{"compound": "monoclinic Al₂Cu₃Ag₃", "space_group": "Pm", "method": "DFT (LDA)", "density of states within about 0.2 eV of the Fermi level [states/eV per atom]": 0.307}
{"compound": "3R-molybdenum(IV) telluride", "measured": "MoTe2 (P21/m): formation enthalpy = -84 kJ/mol (powder, 298.15 K, quoted from O'Hare and Hope)", "method": "LAK", "remark": "doubtful: it includes the strain energy of another functional's geometry", "formation energy [eV per atom]": -0.21}
{"compound": "tetragonal NiCoHfSi₂", "space_group": "I4̄m2", "system": "+1% uniaxial strain along [110]", "method": "DFT-PBEsol", "lattice constant a [Å]": 3.706, "lattice constant c [Å]": 9.583, "density [g/cm³]": 8.891, "mean distance to the nearest neighbour [Å]": 2.357, "shortest distance from Hf to its first shell of neighbours [Å]": 2.849, "longest distance from Hf to its first shell of neighbours [Å]": 3.029}
{"compound": "hexagonal Ir₃CeB₂", "space_group": "P6/mmm", "system": "on the lattice of LuIr3B2", "method": "DFT-PBE", "spin polarisation near the Fermi level [%]": 40.45, "largest spin moment on one atom [μB]": 0.446}
{"compound": "Si4C3Ge", "space_group": "P3m1", "method": "DFT (LDA)", "remark": "doubtful: it includes the strain energy of another functional's geometry", "formation energy [eV per atom]": 0.07}
{"compound": "rhombohedral NbTaCu₂O₆", "space_group": "R3̄", "method": "DFT-PBEsol", "hole mass (harmonic mean over directions) [m_e]": 2.678}
{"compound": "orthorhombic Ni₂GeSi", "space_group": "Pmn2₁", "system": "+0.75% uniaxial strain along [001]", "method": "DFT-PBEsol", "volume [Å³ per atom]": 12.5}
{"compound": "Sr2FeTaO6", "space_group": "P4/mmm", "method": "SevenNet-l3i5 (machine-learned potential)", "remark": "without LO-TO splitting", "highest zone-center phonon [cm⁻¹]": 726}
{"compound": "NaLaZr2O6", "space_group": "Cmmm", "method": "DFT-r2SCAN", "formation energy [eV per atom]": -3.42}
{"compound": "orthorhombic PtIrSi₂", "space_group": "Pmn2₁", "system": "-2.25% uniaxial strain along [010], other dimensions held", "method": "DFT-PBEsol", "mean distance to the nearest neighbour [Å]": 2.393, "shortest distance from Pt to its first shell of neighbours [Å]": 2.388, "longest distance from Pt to its first shell of neighbours [Å]": 2.976}
{"compound": "rock-salt VC", "space_group": "Fm-3m", "system": "-1% biaxial strain in the (001) plane", "measured": "unstrained VC (Fm-3m): volume = 9.14 Å³/atom (diffraction)", "method": "DFT (LDA)", "volume [Å³ per atom]": 8.4}
{"compound": "trigonal Hf₂ZrS₄Se₂", "space_group": "P3m1", "system": "-1% biaxial strain in the (0001) plane", "method": "PET-MAD-S 1.6+D3(BJ) (machine-learned potential)", "energy relative to the unstrained cell [meV/atom]": 1.944, "mean in-plane stress, positive in tension [GPa]": -1.474}